{"formula": "CaRuCuSi2", "sg": "I-4m2", "case": "under biaxial strain of -1.5% in the (001) plane, other dimensions fixed", "xc": "DFT (PBEsol)", "D(E) averaged from about 0.2 eV below to about 0.2 eV above E_F [states/eV per atom]": 0.540, "mean in-plane stress σ_∥ (positive = tensile) [GPa]": -3.958}
{"formula": "CoSn2", "sg": "I4/mcm", "case": "+1.6% biaxial strain in the (100) plane", "xc": "SevenNet-l3i5 (machine-learned potential)", "mean atomic volume [Å3/atom]": 18.8, "lab value": "unstrained CoSn2 (I4/mcm): volume 18.42 Å³/atom (diffraction)"}
{"formula": "ScRhInAl4", "sg": "P4/mmm", "xc": "DFT (PBEsol)", "B_0 [GPa]": 103}
{"formula": "Sn2Si2CGe3", "sg": "Cmm2", "xc": "DFT (r2SCAN)", "D(E) averaged from about 0.2 eV below to about 0.2 eV above E_F [states/eV per atom]": 0.111}